crystal; space group; case; experiment; method; remark; formation energy from the elements [eV per atom]
KNiCl3 (potassium nickel trichloride); C2/m; -; -; SevenNet-0 (machine-learned potential); doubtful: it relaxed to a cell whose proportions differ from the given one's by over 8%; -1.15
Fe4B3; C2/c; -; -; LDA; doubtful: it includes the strain energy of another functional's geometry; -0.37
AgGaS2 (silver thiogallate); Pmn21; -; AgGaS2 (I-42d): formation enthalpy = -0.7846 eV/atom (298 K, EMF); r²SCAN+D3(BJ); doubtful: it includes the strain energy of another functional's geometry; -0.56
Ba2Ca3Ag2; C2/m; -; -; PBEsol; -; -0.17
BaNi2Ge; R-3m; -; -; OFR2; doubtful: it includes the strain energy of another functional's geometry; -0.39
AgCu2Al; Pmmn; -; -; HSE06; doubtful: it includes the strain energy of another functional's geometry; -0.10
LiO2 (lithium superoxide); Pbca; -; -; SevenNet-0 (machine-learned potential); -; -0.95
Sc5TiIn6; Immm; -; -; PBEsol; -; -0.44
Mo3Se2S2Te2; Cm; -; -; vdW-DF2; -; -0.51
Zr3PtN; Cmcm; -; -; optPBE-vdW; doubtful: it includes the strain energy of another functional's geometry; -1.30
PuOF (plutonium oxyfluoride); P4/nmm; -; -; PBEsol; -; -3.46
AgCu9; Cmmm; -; -; HSE06; doubtful: it includes the strain energy of another functional's geometry; 0.04
Pb6SSe3Te2; C2/m; -; -; PET-OMat-S (machine-learned potential); -; -0.50
ScInTe3; Cmc21; -; -; rVV10; -; -0.71
Pt5B2; C2/c; -; -; HSE06; doubtful: it includes the strain energy of another functional's geometry; -0.31
Sr4TaNb3O14; Amm2; -; -; PBEsol; -; -3.08
RhCo; P4/mmm; -; -; HSE06; doubtful: it includes the strain energy of another functional's geometry; -0.22
Ni8Cu2Au; C2/m; -; -; PBEsol; -; 0.05
Sn2PtS6; C2/m; 2D sheet, 1 monolayer; -; optB86b-vdW; doubtful: it includes the strain energy of another functional's geometry; -0.48
Fe5GaAl4; P4/mmm; -; -; HSE06; doubtful: it includes the strain energy of another functional's geometry; 0.13
Cs2AgPbBr3Cl3; Fmm2; -; -; r2SCAN; -; -1.48
In2CrAlO6; R3; -; -; OFR2; -; -2.13
Bi2Se3 (bismuth(III) selenide); P21/m; -; Bi2Se3 (R-3m): formation enthalpy = -139.6 kJ/mol (powder, 298 K, EMF of concentration cells); PET-OMat-S (machine-learned potential); -; -0.38
Ti3VFe4; P4/mmm; -; -; r2SCAN; doubtful: it includes the strain energy of another functional's geometry; -0.17
W2CoPt; I4/mmm; -; -; r2SCAN; -; -0.01
ScNi2Pt2Au; Imm2; -; -; SCAN+rVV10; -; -0.66
Ca2MgRh3; P63/mmc; -; -; r²SCAN+rVV10; -; -0.40
FeIr2; C2/m; -; -; HSE06; "not the ground state; doubtful: it includes the strain energy of another functional's geometry"; -0.13
AlNbCN; P3m1; -; -; PET-MAD-S 1.6 (machine-learned potential); -; -0.64
V5W3Pd4; I4mm; -; -; vdW-DF2; doubtful: it includes the strain energy of another functional's geometry; 0.07
Ta4W3Ir; Pmmm; -; -; TPSS; -; -0.23
TiTaMoIr; F-43m; -; -; PBEsol; -; -0.58